Within HSE06, As4 B1 Ga3 [Cm] is found to have a calculated smallest valence-to-conduction band gap at the same k-point of 1.141 eV. Mo2 Re1 Te8 V1 [Imm2] (-1% equibiaxial strain in (010)) was studied in r2SCAN+rVV10, where its calculated smallest valence-to-conduction band gap at the same k-point equals 0.820 eV. InAlS2 [I-42d] was studied in r2SCAN, where its calculated smallest valence-to-conduction band gap at the same k-point equals 2.175 eV. Within r2SCAN, Ca1 Cu1 Sb1 Te3 [P2₁/m] is found to have a calculated smallest valence-to-conduction band gap at the same k-point of 0.718 eV. bismuth telluride (Bi₂Te₃) [P-3m1] (+2% equibiaxial strain in (0001)) was studied in HSE06+D3, where its calculated smallest valence-to-conduction band gap at the same k-point equals 0.949 eV, its hole eff. mass (directional harmonic avg.) equals 0.407 mₑ, its strain energy equals 5.796 meV atom⁻¹ and its mean biaxial stress (tension positive) equals 1.281 GPa. In experiments on unstrained Bi2Te3 (R-3m), the smallest direct gap is 0.18 eV and the hole mass is 0.21 m_e (300 K). C₄H₁₀Cl₂N₁₀Zn [C2/c] (at 4 GPa) was studied in r2SCAN, where its calculated smallest valence-to-conduction band gap at the same k-point equals 4.699 eV. La2 O12 Pb2 W2 Zn1 [R-3] was studied in HSE03, where its calculated smallest valence-to-conduction band gap at the same k-point equals 3.883 eV. Within evGW0@PBEsol, C2 N2 Te3 [Pnma] (at 2 GPa) is found to have a calculated smallest valence-to-conduction band gap at the same k-point of 2.707 eV. Within HSE12s, Y3TaO7 [Cmcm] is found to have a calculated smallest valence-to-conduction band gap at the same k-point of 5.469 eV. Ag3 Al2 In1 Se6 [I-4] (at 4 GPa) was studied in HSE06, where its calculated smallest valence-to-conduction band gap at the same k-point equals 1.954 eV. Within HSE06@PBE, Mg1 Na1 Sb1 [P4/nmm] (-1% [110] uniaxial strain) is found to have a calculated smallest valence-to-conduction band gap at the same k-point of 1.746 eV. Within r2SCAN, O3-NaRhO₂ [R-3m] is found to have a calculated smallest valence-to-conduction band gap at the same k-point of 1.831 eV. As measured, it has a band gap of 1.8 eV (298 K, UV-vis diffuse reflectance). CBrN [Pmmn] was studied in HSE06+D3(BJ), where its calculated smallest valence-to-conduction band gap at the same k-point equals 6.174 eV. C₁₂H₈AgN₅O₃ [C2] (at 1.5 GPa) was studied in r2SCAN+rVV10, where its calculated smallest valence-to-conduction band gap at the same k-point equals 1.728 eV. Within PBEsol, Cl6 Cs2 Ir1 Na1 [Fm-3m] is found to have a calculated smallest valence-to-conduction band gap at the same k-point of 1.460 eV. Mg2 Pb1 S4 Sn1 [P2/m] was studied in TPSS, where its calculated smallest valence-to-conduction band gap at the same k-point equals 1.130 eV. Within PBEsol, ordered Ga₀.₂₅Al₀.₇₅N [P-43m] is found to have a calculated smallest valence-to-conduction band gap at the same k-point of 3.316 eV. In experiments on Ga0.25Al0.75N (alloy, wurtzite, P63mc), the band gap is 5.25 eV (film, 300 K, deep-UV photoluminescence). Mg1 Pb3 Se2 Te2 [R3m] (-1% equibiaxial strain in (10-10)) was studied in HSE06, where its calculated smallest valence-to-conduction band gap at the same k-point equals 1.053 eV, its strain energy equals 1.430 meV atom⁻¹ and its mean biaxial stress (tension positive) equals -0.771 GPa. Within HSE06, Li4 O1 Pb2 S5 [Cm] is found to have a calculated smallest valence-to-conduction band gap at the same k-point of 1.349 eV and a hole eff. mass (directional harmonic avg.) of 1.205 mₑ. Cd2 Mg1 Te6 Zn3 [Cm] (-2.25% equibiaxial strain in (010)) was studied in r2SCANh, where its calculated smallest valence-to-conduction band gap at the same k-point equals 1.925 eV. As3 N5 [C2/c] (using the P₃N₅ cell parameters) was studied in PBEsol, where its calculated smallest valence-to-conduction band gap at the same k-point equals 2.268 eV. Ba1 H1 N1 Sr1 [Cm] (-1% equibiaxial strain in (010)) was studied in HSE06@PBE, where its calculated smallest valence-to-conduction band gap at the same k-point equals 2.879 eV. Within PBEsol, Co1 H6 K1 Zn1 [P312] (at 5 GPa) is found to have a calculated smallest valence-to-conduction band gap at the same k-point of 1.674 eV. ordered Ba₀.₅Ca₀.₅Te [P4/mmm] was studied in r2SCAN, where its calculated smallest valence-to-conduction band gap at the same k-point equals 1.966 eV. Within MN12-SX, KNa2YCl6 [R3] (+3% biaxial strain in the (0001) plane, other dimensions held) is found to have a calculated smallest valence-to-conduction band gap at the same k-point of 5.978 eV. Within PBE0, C₄H₆N₂O₄ [P-1] (at 2 GPa) is found to have a calculated smallest valence-to-conduction band gap at the same k-point of 5.502 eV. Within r2SCAN, Hf2 O8 Pb2 Zr1 [C2/m] (at 15 GPa) is found to have a calculated smallest valence-to-conduction band gap at the same k-point of 3.570 eV. Within PBEsol, ilmenite-type CuVO3 [R-3] (+4.5% uniaxial strain along [0001], other dimensions held) is found to have a calculated smallest valence-to-conduction band gap at the same k-point of 0.761 eV. Within LDA, Mo2 O8 Pb1 Sr1 [I-4] (uniaxially strained by +1.6% along [001], zero transverse strain) is found to have a calculated smallest valence-to-conduction band gap at the same k-point of 3.502 eV. B2 Cs4 Li1 Na1 P4 [Cm] was studied in evGW0@r2SCAN, where its calculated smallest valence-to-conduction band gap at the same k-point equals 3.430 eV and its median energy of optical excitations equals 6.155 eV. Cu1 La1 O8 S1 Se1 [P3m1] was studied in PBEsol, where its calculated smallest valence-to-conduction band gap at the same k-point equals 0.680 eV. Within GW (G0W0@r2SCAN), ordered GaP₀.₅As₀.₅ [Cm] (+1% equibiaxial strain in (010)) is found to have a calculated smallest valence-to-conduction band gap at the same k-point of 2.010 eV. Experimentally, GaP0.5As0.5 (alloy, F-43m) has a smallest direct gap of 2.04 eV (polycrystal, 1e+17 carriers per cm³, 300 K, electroreflectance).